Computed values

With HSEsol, we obtain for CuAl4GaO8 (R3m, no. 160) a calculated smallest direct gap of 2.437 eV.
Calculations on ZnSnBr6 (R-3, no. 148) with LDA yield a Debye temperature from elastic constants of 206.1 K.
Calculations on MgZnO2 (P-4m2) with r2SCAN yield an isotropic average of the lattice thermal conductivity tensor at 300 K of 44.85 W m⁻¹ K⁻¹, a κ_ph(300 K) perpendicular to the c axis of 49.34 W m⁻¹ K⁻¹, a c-axis lattice thermal conductivity at 300 K of 35.88 W m⁻¹ K⁻¹ and a mean κ_lat of the monoisotopic crystal at T = 300 K of 49.05 W m⁻¹ K⁻¹.
Calculations on Zr2Pd (Fmmm, no. 69) with TM yield an electronic density of states near the Fermi level (within about 0.4 eV) of 0.715 states/eV per atom.
With PBEsol, we obtain for ZnPt2Si2 (C2/m, no. 12) an electron-phonon resistivity at 300 K of 23.3 μΩ-cm.
With PET-MAD-S 1.6 (machine-learned potential), we obtain for W2IrPt (Cmmm) a Voigt–Reuss–Hill shear modulus of 150.5 GPa, a polycrystalline Young's modulus (Hill) of 382.6 GPa, a ν_VRH of 0.271, a polycrystalline longitudinal elastic wave velocity v_l of 4.806 km/s, a v_t (polycrystal) of 2.692 km/s and a Debye temperature from elastic constants of 361.0 K.
With LDA, we obtain for TiRhPdAg (Pmmm, no. 47) (remark: doubtful: it includes the strain energy of another functional's geometry) a formation enthalpy of -0.44 eV/atom.
Calculations on Nb2B (R-3m) with r2SCAN yield a lowest zone-center optical phonon frequency (negative if imaginary) of -120.3 cm^-1.
With GFN1-xTB (tight binding), we obtain for 1T-NbSe2 (P-3m1, no. 164) (+3.6% shear strain between [11-20] and [0001]) (remark: without LO-TO splitting) a highest Γ-point phonon frequency of 273 cm^-1.
Calculations on InBNP (Pmc21, no. 26) with HSE06 yield a calculated band-gap energy of 0.00 eV.
Calculations on hexagonal diamond Si (-2% biaxial strain in the (11-20) plane) with QSGW yield a calculated band-gap energy of 0.53 eV. In the lab, unstrained Si (4H, P63/mmc) shows an optical gap of 1.2 eV (single crystal).
With vdW-DF2, we obtain for ZrRh (Cmcm) a V/N of 19.6 Å3/atom. Experiment gives ZrRh (Pm-3m) a volume of 17.24 Å³/atom (diffraction).